Simulation summary

Task: estimate the r2SCAN result for Rb4AtBr3 [Cmmm].
Answer: r2SCAN gap without the coupling 4.02 eV

Task: estimate the r2SCAN result for Ba2CdZnO2Te2 [P3m1].
Answer: r2SCAN gap without the coupling 2.27 eV

Q: What does r2SCAN give for AgBi2O3F [P21/m]?
A: The r2SCAN gap without the coupling is 1.74 eV.

Task: estimate the r2SCAN result for Cs2PbZnO4 [I-4].
Answer: r2SCAN gap without the coupling 1.39 eV

Q: What does r2SCAN give for La3TaO7 [Cmmm]?
A: The r2SCAN gap without the coupling is 4.09 eV.
In experiments on La3TaO7 (orthorhombic weberite, Cmcm), the band gap is 4.6 eV.

Task: estimate the r2SCAN result for CsTlHgCl6 [P312].
Answer: r2SCAN gap without the coupling 2.57 eV

Q: What does r2SCAN give for TlYSeS [P-6m2]?
A: The r2SCAN gap without the coupling is 1.56 eV.

Q: What does r2SCAN give for Li2YScPd2Sn2 [P-4m2]?
A: The r2SCAN gap without the coupling is 0.33 eV.

Q: What does r2SCAN give for Na2Mo3Te3O16 [C2]?
A: The r2SCAN gap without the coupling is 2.80 eV.
In experiments on Na2Mo3Te3O16 (C2), the band gap is 2.95 eV.

Q: What does r2SCAN give for C20H20Br4I2N4 [P-1]?
A: The r2SCAN gap without the coupling is 2.35 eV.

Q: What does r2SCAN give for C10H15Cl2N3Zn [P-1]?
A: The r2SCAN gap without the coupling is 2.58 eV.

Q: What does r2SCAN give for NaZn2(SO3)2(OH)·H2O [P-1]?
A: The r2SCAN gap without the coupling is 5.10 eV.

Task: estimate the r2SCAN result for Ra3Cu2H8 [R-3m].
Answer: r2SCAN gap without the coupling 2.12 eV

Q: What does r2SCAN give for BeBr2·H2O [Cmc2_1]?
A: The r2SCAN gap without the coupling is 4.96 eV.

Q: What does r2SCAN give for KHC2O4 (monopotassium oxalate) [P2_1/c]?
A: The r2SCAN gap without the coupling is 3.36 eV.

Q: What does r2SCAN give for Ba2LaAlSe5 [Cmc2_1]?
A: The r2SCAN gap without the coupling is 2.06 eV.

Task: estimate the r2SCAN result for KBa4Ti5O14F [P4/mmm].
Answer: r2SCAN gap without the coupling 1.50 eV

Task: estimate the r2SCAN result for α-anhydrous magnesium sulfate.
Answer: r2SCAN gap without the coupling 6.59 eV

Task: estimate the r2SCAN result for HgGaAlS4 [I-4].
Answer: r2SCAN gap without the coupling 2.39 eV

Task: estimate the r2SCAN result for KTlCdF6 [P312].
Answer: r2SCAN gap without the coupling 3.79 eV

Task: estimate the r2SCAN result for AgVF6 [P4_2/mcm].
Answer: r2SCAN gap without the coupling 1.33 eV

Task: estimate the r2SCAN result for Li2BaGeSe3S [Cm].
Answer: r2SCAN gap without the coupling 1.89 eV

Q: What does r2SCAN give for RbSn2(AsO4)3 [R-3c]?
A: The r2SCAN gap without the coupling is 3.05 eV.

Task: estimate the r2SCAN result for orthorhombic-I zirconium(IV) oxide.
Answer: r2SCAN gap without the coupling 4.28 eV
In the lab, ZrO2 (phase not stated) shows a band gap of 5.8 eV.

Q: What does r2SCAN give for Ti2RuPdSb2 [I-42d]?
A: The r2SCAN gap without the coupling is 0.79 eV.

Q: What does r2SCAN give for Sr4PtZr3O12 [P-1]?
A: The r2SCAN gap without the coupling is 2.12 eV.

Q: What does r2SCAN give for Ca3AlAs3 [Cmce]?
A: The r2SCAN gap without the coupling is 1.32 eV.

Task: estimate the r2SCAN result for K7O2I2Cl [I4/mmm].
Answer: r2SCAN gap without the coupling 1.68 eV

Task: estimate the r2SCAN result for SrLaPSe [R3m].
Answer: r2SCAN gap without the coupling 1.30 eV

Q: What does r2SCAN give for BaCu3InS4 [Ama2]?
A: The r2SCAN gap without the coupling is 1.15 eV.
Experimentally, BaCu3InS4 (Ama2) has a band gap of 2.02 eV (UV-vis diffuse reflectance).

Q: What does r2SCAN give for Pb3O2(SO3) [Cmc2_1]?
A: The r2SCAN gap without the coupling is 3.13 eV.

Task: estimate the r2SCAN result for α-quartz-type beryllium difluoride.
Answer: r2SCAN gap without the coupling 9.43 eV